Simulation summary

[DFT-HSE06] Ag2B2TeSe3 (C2): density = 6.189 g/cm³, mean distance to the nearest neighbour = 2.246 Å, lattice constant a = 10.78 Å, lattice constant b = 5.765 Å, lattice constant c = 6.012 Å, β of the conventional cell = 120.2 °
[DFT-PBEsol] Rb2TeBrCl5 (Cm): mean electronic relative permittivity = 3.493, long-wavelength refractive index (mean over directions) = 1.869
[M11] monoclinic Ga2S3 (Cc), -1% uniaxial strain along [010]: calculated smallest direct gap = 7.836 eV [observed: unstrained Ga2S3 (Cc): band gap = 3.2 eV]
[DFT-HSE06] KTaO3 (Pm-3m), -1% uniaxial strain along [111]: calculated smallest direct gap = 4.107 eV, energy relative to the unstrained cell = 1.183 meV/atom, uniaxial stress, positive in tension = -2.840 GPa [observed: unstrained KTaO3 (Pm-3m): smallest direct gap = 4.15 eV (295 K, spectroscopic ellipsometry)]